DFT results

| formula | space group | case | functional | remark | result | observed |
|---|---|---|---|---|---|---|
| Sc2ZrO | Cmmm | neutral Sc-site vacancy, 36-atom supercell | r²SCAN+rVV10 | - | near-Fermi-level density of states (DOS, window half-width ≈ 0.4 eV) 0.856 states/eV per atom | - |
| wolframite-type scandium orthotantalate | - | Bi substitutional on Ta, substitution level 1/4 | HSE06 | - | calculated maximum gap around the Fermi energy 3.985 eV; calculated E_gap (HOMO-LUMO) 3.985 eV | - |
| CaNiGa6 | P4/mmm | Cd substitutional on Ga (5-fold site), substitution level 1/24 | r²SCAN | doubtful: the average over energy may be far from the value at the Fermi level itself, and can even change the other way | near-Fermi-level density of states (DOS, window half-width ≈ 0.4 eV) 0.265 states/eV per atom | - |
| Pb2CoWO6 | C2/m | Ga substituting for Co, 1 in 4 | r²SCAN | not the ground state; doubtful: the run may have ended in a false, metastable or unconverged electronic or spin state | max. atomic spin moment m_s 2.541 μB | - |
| AlGaPbBr6 | R3 | - | MACE-MPA-0+D3(BJ) (machine-learned potential) | - | shear modulus (VRH average) 4.72 GPa; aggregate Young's modulus Y (VRH) 11.94 GPa; elastic modulus C11 20.66 GPa; elastic modulus C12 6.36 GPa; elastic modulus C13 1.43 GPa; elastic modulus C33 17.65 GPa | - |
| LaAu2GaSi | P4/nmm | (100) surface plane, slab thickness = 8.7 Å | PBEsol | - | near-Fermi-level density of states (DOS, window half-width ≈ 0.2 eV) 0.602 states/eV per atom | - |
| CrSiTe3 | R-3 | - | r²SCAN+D3(BJ) | - | lattice constant a 6.796 Å; lattice parameter c 20.77 Å | a = 6.76, c = 20.67 Å (rhombohedral layered, hexagonal setting, X-ray diffraction) |
| Ge3Si7C2 | Cm | neutral Ge-site vacancy (next to 4 Si), 36-atom supercell | GFN1-xTB (tight binding) | - | near-Fermi-level density of states (DOS, window half-width ≈ 0.4 eV) 0.173 states/eV per atom | - |